Calculated properties

## Ga2SiSe (space group I-42d), +3% shear deformation between [100] and [001]
HSE06 results
average nearest-neighbor distance ⟨d_NN⟩: 2.419 Å
maximum distance from Ga to its first-shell neighbors: 2.576 Å

## VRuCoAl (space group P4mm)
PET-OMat-S (machine-learned potential) results
volume: 12.8 Å3/atom

## Fe2CoNi4 (space group Imm2)
PET-OMat-S (machine-learned potential) results
minimum optical phonon frequency ω_min at the Γ point (imaginary modes negative): 78.38 cm^-1

## FeWCl7 (space group P1)
r2SCAN+D3(BJ) results
D_calc: 3.658 g cm⁻³
average nearest-neighbor distance ⟨d_NN⟩: 2.236 Å
lattice parameter along the a axis: 6.143 Å
lattice parameter b: 7.902 Å
lattice constant c: 9.446 Å
mean bond length between the W site and its 3 nearest neighbours: 2.255 Å

## WTiSn2Se8 (space group C2/m)
PBEsol results
D(E) averaged from about 0.4 eV below to about 0.4 eV above E_F: 0.463 states/eV per atom

## CdZn2Se2Te (space group P3m1), lattice parameters set to MgZn2Se2Te values
TASK results
conduction-band effective mass: 0.16 mₑ

## CsNa2As (space group R-3m)
rSCAN results
remark: doubtful: it includes the strain energy of another functional's geometry
formation enthalpy: -0.46 eV/atom

## Sn2GeSeTe2 (space group P3m1), (0001) biaxial strain, ε = -3%
HSE12s results
calculated energy band gap: 0.00 eV

## Ca3PSb (space group Pmmn)
r2SCAN results
photon energy at which the absorption coefficient reaches 10 μm⁻¹: 1.960 eV
optical reflectance for 589 nm light: 35.30 %
refractive index at 589 nm: 3.778
k (589 nm): 0.725
refractive index at 193 nm: 1.314
k (193 nm): 1.775

## TiRu2Si (space group Fm-3m), [110] axis strained uniaxially by +0.5%
r2SCAN results
remark: doubtful: the gap is so narrow that the bands may be crossed or inverted
calculated direct gap E_g,dir: 0.652 eV

## epsilon-NbN (space group P6_3/mmc)
PBEsol+SOC results
D(E) averaged from about 0.2 eV below to about 0.2 eV above E_F: 0.579 states/eV per atom

## MoIr (space group R-3m)
r2SCAN results
optical reflectance for 589 nm light: 67.15 %
refractive index at 193 nm: 1.262

## TiNb3Se8 (space group P-3m1)
r2SCAN+rVV10 results
volume: 22.3 Å3/atom

## KLiTlAs (space group R3m)
PBEsol results
B_0: 21 GPa

## Ti2Co3Al (space group P4/mmm)
TPSS results
D(E) averaged from about 0.2 eV below to about 0.2 eV above E_F: 0.513 states/eV per atom
spin polarization near the Fermi level: 73.06 %
highest spin magnetic moment among all atomic sites: 1.051 Bohr magnetons

## CuIn3As2S2 (space group P-4m2)
BEEF-vdW results
B_0: 51 GPa

## PbSnO3 (space group C2/m), (001) biaxial strain, ε = -0.75%
HSE06 results
calculated direct gap E_g,dir: 3.082 eV
lab value: unstrained PbSnO3 (Fd-3m): band gap = 2.8 eV (powder, UV-vis diffuse reflectance)

## rock-salt CsF (space group Fm-3m)
r2SCAN results
conduction-band effective mass: 0.42 mₑ

## ordered Mg0.25Cd0.75Te (space group P-4m2)
HSE12 results
calculated direct gap E_g,dir: 2.178 eV

## Ga5AlN3P3 (space group P3m1)
MS2 results
calculated energy band gap: 0.00 eV

## C10H10F6ClN2P (space group C2/m), +3% shear deformation between [100] and [010]
r2SCAN+rVV10 results
remark: doubtful
harmonic average of the effective mass of holes over crystal directions: 6.306 mₑ

## Li2Si3O7 (space group Pbcm), [100] axis strained uniaxially by -1.6%
DD-r2SCANH results
calculated energy band gap: 9.85 eV

## Ba2AgLiTe2F2 (space group P-4m2)
HSE06 results
D_calc: 5.673 g cm⁻³
average nearest-neighbor distance ⟨d_NN⟩: 2.761 Å
lattice parameter along the a axis: 4.521 Å
lattice constant c: 9.778 Å
mean bond length between the Li site and its 4 nearest neighbours: 2.847 Å

## PbZrO3 (space group Amm2), [001] axis strained uniaxially by -1.5%
CHGNet 0.3.0+D3(BJ) (machine-learned potential) results
volume: 14.9 Å3/atom
lab value: unstrained PbZrO3 (Amm2): volume = 14.36 Å³/atom (diffraction)

## C6GeSi5 (space group P3m1)
SOGGA results
formation enthalpy: 0.44 eV/atom

## Ti4NbCN4 (space group R3m)
MACE-MPA-0 (machine-learned potential) results
remark: without LO-TO splitting
highest phonon wavenumber at q = 0 (without LO–TO splitting): 636 cm^-1

## Mg3Sn3Se2Te4 (space group C2/m), [001] axis strained uniaxially by +2%
HSE06 results
calculated direct gap E_g,dir: 0.843 eV

## V2Ir3Zn (space group P4/mmm)
PBEsol results
D(E) averaged from about 0.4 eV below to about 0.4 eV above E_F: 0.849 states/eV per atom

## Sr3N2 (space group R-3c)
r2SCAN results
B_0: 58 GPa

## YCoIn5 (space group P4/mmm)
LDA results
volume: 20.8 Å3/atom

## BaSr3SeTe3 (space group Amm2), (010) biaxial strain, ε = -1%
mTASK results
remark: doubtful
conduction-band effective mass: 0.37 mₑ

## K2NaTa3O9 (space group P-3m1), (0001) biaxial strain, ε = -1.6%
HSE06 results
out-of-plane strain normal to (0001): 1.385 %